Simulation summary

[r2SCAN+rVV10] CsIn2Te4 (I422) (remark: the magnetic order is undecided): magnetic moment per atom = 0.13 μB per atom
[r²SCAN] half-Heusler titanium cobalt antimonide(1 1 0) (remark: on (110), with the saddle 0.50 eV below the gas): r²SCAN barrier height Eb for dissociative chemisorption of gaseous H₂ = 0 eV
[r²SCAN] Y₂Mn₃Al₉ (Cmcm, no. 63): cell volume per atom = 17.0 A^3/atom
[r2SCAN+rVV10] OsGa₂ (Fddd, no. 70): bulk modulus B0 = 208 GPa
[r2SCAN+rVV10] RbPrF₄ (Pnma, no. 62) (remark: 4f moments left out): magnetic moment per atom = 0.00 μB per atom
[r²SCAN] Cs3KSn4P4 (P63mc), (0001) surface (remark: may be polar): surface energy per unit area = 0.63 J/m²
[r²SCAN] α-copper niobate: cell volume per atom = 11.4 A^3/atom; vs observed: volume = 11.35 Å³/atom (diffraction)
[r2SCAN, with faces that a learned potential relaxed and DFT didn't] 2H-CuInO2 (P63/mmc): nanoparticle formation energy ΔEf at a size of 5 nm, using slab models relaxed only with a machine-learned interatomic potential = -1.194 eV atom⁻¹
[r²SCAN] Ti₂V₃Tc₄ (P3̄m1, no. 164): shear modulus G = 105 GPa, tensile modulus = 275 GPa
[r²SCAN] Hf₂Zr₅InC₆Bi (P3m1, no. 156): cell volume per atom = 15.3 A^3/atom
[r²SCAN] Na2O2 (I41/acd): cell volume per atom = 13.0 A^3/atom; vs observed: Na2O2 (P-62m): volume = 12.40 Å³/atom (diffraction)
[r2SCAN+U+rVV10] hematite (ferric oxide), (101̄4) surface plane: surface energy per unit area = 1.77 J/m²; vs observed: Fe2O3 (haematite, R-3c): mean surface energy = 1.357 J/m² (surface free energy in vacuo)
[r²SCAN] Mg₂Co₃Ge (P6₃/mmc, no. 194): theoretical VBM–CBM gap = 0.00 eV
[HSE06] PdH₂TeO₆ (P1, no. 1): theoretical VBM–CBM gap = 3.32 eV
[r2SCAN+rVV10] Pt₂GaAl (P2₁, no. 4): density = 13.89 g/cm^3, energy above the convex hull of competing phases = 7 meV atom⁻¹, E_coh = 5.64 eV atom⁻¹, density of states at the Fermi energy = 0.18 per eV per atom
[r²SCAN] Ni4Pt5 (I4/mmm): ΔEf = -0.09 eV atom⁻¹